Computed values

YSc₄N₅ (space group No. 166); r²SCAN; formation energy: -2.1 eV/atom
HgIn2S4 (space group I-4); GGA-PBEsol (remark: without LO-TO splitting); highest zone-center phonon frequency: 317 cm-1
Cd₅BeS₃Se₃ (space group No. 156); SevenNet-l3i5 (machine-learned potential); lowest optical phonon at the zone centre (negative if imaginary): 20.97 cm⁻¹
FeCuSbAsO₆ (space group No. 146); PBEsol+SOC; net magnetic moment: 0.3 μB/atom
CoNi₃Ge₂ (space group No. 99), fixed PtNi₃Ge₂ cell; GGA-PBEsol; density of states within about 0.2 eV of the Fermi level: 0.788 states/eV per atom; spin polarisation near the Fermi level: -16.17 %; largest spin moment on one atom: 0.166 μB
C₄H₁₀N₂O₄ (space group No. 19); EV93; mean electron effective mass: 3.38 m_e
FePd2Ga (space group P4/mmm); r²SCAN; volume: 14 Å³/atom
Mn₁₅Co (space group No. 65); GGA-PBEsol (remark: doubtful); volume: 11 Å³/atom
BaIn₂O₄ (space group No. 139); r2SCAN+D3(BJ); density: 6.949 g/cm³; mean distance to the nearest neighbour: 2.119 Å; lattice constant a: 3.349 Å; lattice constant c: 18.37 Å; mean distance from the Ba site to its 8 nearest neighbours: 2.741 Å
Ru₄Pt₃ (space group No. 44); GGA-PBEsol; density of states within about 0.2 eV of the Fermi level: 1.066 states/eV per atom
Sc₃Sn₃Si₂ (space group No. 189), [11̄00], [112̄0] shear strain component = +3.6%; GGA-PBEsol; density of states within about 0.2 eV of the Fermi level: 0.523 states/eV per atom; energy relative to the unstrained cell: -0.532 meV/atom; shear stress: 0.187 GPa
trirutile Li₂TiF₆, (100) biaxial strain, ε = +1.6%; r²SCAN; lattice constant c: 8.994 Å; density: 3.053 g/cm³; mean distance to the nearest neighbour: 1.907 Å; shortest distance from F to its first shell of neighbours: 1.881 Å; longest distance from F to its first shell of neighbours: 2.078 Å; strain normal to the (100) plane: -1.404 %; vs lab value: unstrained Li2TiF6 (P42/mnm): a = 4.63, c = 8.935 Å (diffraction)
YbScRh2Te2 (space group P-4m2); GGA-PBEsol (remark: doubtful: two programs disagree under PBEsol); density of states within about 0.2 eV of the Fermi level: 0.570 states/eV per atom
Ag₄SbBi (space group No. 216); HSE; lowest optical phonon at the zone centre (negative if imaginary): 17.69 cm⁻¹
Ba₄Zn₆TlGaSn₈ (space group No. 121); HSE; formation energy: -0.4 eV/atom
BaZrPI (space group No. 160); GGA-PBEsol (remark: doubtful: the average over energy may be far from the value at the Fermi level itself, and can even change the other way); density of states within about 0.2 eV of the Fermi level: 0.445 states/eV per atom
ZrSe₂ (space group No. 166), fixed TiSe₂ cell; HSE06+D3(BJ); calculated band gap: 0.0 eV; vs lab value: unstrained ZrSe2 (C6 (CdI2 type), P-3m1): optical gap 1.2 eV (298 K)
MgZn₃STe₃ (space group No. 160); GGA-PBEsol (remark: doubtful); mean electronic relative permittivity: 7.904; long-wavelength refractive index (mean over directions): 2.812
MnPt₄Co₅ (space group No. 83); SevenNet-0 (machine-learned potential); bulk modulus: 191 GPa
TiWAl₁₀ (space group No. 149); HSE; elastic constant C13: 59.78 GPa; elastic constant C33: 237.7 GPa; elastic constant C44: 87.50 GPa; largest spin moment on one atom: 0.914 μB; Poisson's ratio (Hill average): 0.231; longitudinal speed of sound in a polycrystal: 6.992 km/s
Fe₄CoAl₅ (space group No. 123); BEEF-vdW; density of states within about 0.2 eV of the Fermi level: 0.970 states/eV per atom; spin polarisation near the Fermi level: -71.09 %; largest spin moment on one atom: 0.744 μB
CdPb₄Te₅ (space group No. 139); GGA-PBEsol (remark: doubtful: the gap is so narrow that the bands may be inverted); hole mass (harmonic mean over directions): 0.145 m_e
C₁₈H₁₉Br₂FeN₆O₃S₂ (space group No. 9); rVV10; Poisson's ratio (Hill average): 0.377
ScIn6GaN8 (space group P3m1); LDA; hole mass (harmonic mean over directions): 0.262 m_e
GaAl₃BAs₅ (space group No. 160), R3m configuration, 7% heteroatomic pairs; PET-MAD-S 1.6+D3(BJ) (machine-learned potential); energy relative to the R3m order with 14% unlike pairs: 6.569 meV/atom
CoPd2PtNi4 (space group P4/mmm); SevenNet-l3i5 (machine-learned potential); lowest optical phonon at the zone centre (negative if imaginary): 78.55 cm⁻¹
TaV₂Si₆ (space group No. 21); PET-MAD-S 1.6 (machine-learned potential); volume: 13 Å³/atom
Al₂Hf₂O₇ (space group No. 12); r2SCAN+rVV10; volume: 12 Å³/atom
CrRh12Zn3 (space group P4/mmm); PET-OMat-S (machine-learned potential); bulk modulus: 202 GPa
Nb₂Co₃Cu (space group No. 166), ε_biax = +2% in the (101̄0) plane, all other strains zero; r²SCAN; mean distance to the nearest neighbour: 2.526 Å; shortest distance from Nb to its first shell of neighbours: 2.789 Å; longest distance from Nb to its first shell of neighbours: 2.962 Å
Ir2Sn2SeS (space group Pc); HSE; shortest distance from S to its first shell of neighbours: 2.344 Å; longest distance from S to its first shell of neighbours: 2.656 Å
Cs2CdSnTeSe3 (space group Cmc21); GGA-PBEsol; volume: 34 Å³/atom